First-principles data

Within evGW0 from r2SCAN, beta-TaON (P21/c) is found to have a minimum direct band gap (evGW0) of 3.31 eV. Measurements on it find a smallest direct gap of 2.67 eV (powder, optical).
Within r²SCAN, a (201) slab of Ti4N3 (C2/m, #12) is found to have a surface energy of 2.1 J m-2.